- GdAgAu (Imm2, orthorhombic): r2SCAN rigidity modulus 18 GPa, Young's modulus of elasticity 50 GPa
- Cs3Ta2Te6 (Cmmm, orthorhombic): PBE N(EF) divided by the mean N(E) on the emptier side 0.39, electronic density of states (DOS) averaged over the emptier side 0.54 per eV per atom
- Nd3Ni2B2N3 (I4/mmm, tetragonal): PBE (remark: 4f moments left out) net magnetic moment μ 0.0 μ_B/atom
- Ac2Ni2O5 (Pmmm): r2SCAN+U V/N 13 A^3/atom
- rhombohedral double perovskite Ba2BiSbO6: r2SCAN+rVV10 V/N 16 A^3/atom; vs experiment: volume 15.66 Å³/atom (diffraction)
- KYTe2 (P63/mmc, hexagonal): HSE06 calculated band gap Eg 2.0 eV
- KLaPdO3 (C2/m): r2SCAN formation enthalpy -2.2 eV atom⁻¹
- Th2CN (I41/amd, tetragonal): r2SCAN V/N 18 A^3/atom
- SnBr3 (R-3, rhombohedral): r2SCAN+rVV10 calculated density 4.72 g/cm^3, cohesive energy of the solid 2.71 eV atom⁻¹
- KTiBi (P4/nmm): PBE calculated band gap Eg 0.0 eV
- NiMnF6 (R-3, rhombohedral): PBE calculated band gap Eg 1.2 eV
- CoMn5N4 (P4/mmm): r2SCAN net magnetic moment μ 0.2 μ_B/atom
- CsRbTe2 (P4/mmm, tetragonal): HSE06 calculated smallest direct band-gap energy Eg,dir 0.97 eV
- CsSbBr6 (F-43m): AFQMC on cohesion (with the RPA's size correction) E_coh (AFQMC) 2.42 eV atom⁻¹, correlation fraction of the cohesive energy (E_coh^corr/E_coh) 50 %
- tetragonal BiOCl (P4/nmm): optB86b-vdW formation enthalpy -1.5 eV atom⁻¹; vs experiment: formation enthalpy -366.9 kJ/mol (298.15 K)
- Yb2Y3P4 (R-3m, rhombohedral): r2SCAN (remark: the magnetic order is undecided) net magnetic moment μ 0.1 μ_B/atom
- Cs3Ag3Sb2 (R-3m): HSE06 V/N 39 A^3/atom
- NaVF3 (Fdd2, orthorhombic): r2SCAN+rVV10 calculated density 3.28 g/cm^3, decomposition energy (negative if stable) 69 meV/atom, cohesive energy of the solid 4.73 eV atom⁻¹
- Zr2MnFe3 (R-3m, rhombohedral): r2SCAN V/N 15 A^3/atom
- AgZrCl7 (P-1, triclinic): r2SCAN+rVV10 formation enthalpy -1.4 eV atom⁻¹
- RbLiMnO2 (I-4m2, tetragonal), start: HSE06: G0W0@HSE06 HSE06+G0W0 band gap 3.41 eV, smallest same-spin direct gap from G0W0 on top of HSE06 3.64 eV, CBM spin splitting ΔE_CBM (G₀W₀/HSE06) 0.00 eV, valence band edge spin splitting (HSE06+G0W0) 0.00 eV
- RaBaCoF6 (I4mm, tetragonal): r2SCAN calculated density 6.38 g/cm^3, decomposition energy (negative if stable) 1 meV/atom, cohesive energy of the solid 5.01 eV atom⁻¹
- strontium carbonate (R3m, rhombohedral): QSGW calculated band gap Eg 9.4 eV
- CsBa3PbBi (Pmc21): r2SCAN+rVV10 net magnetic moment μ 0.0 μ_B/atom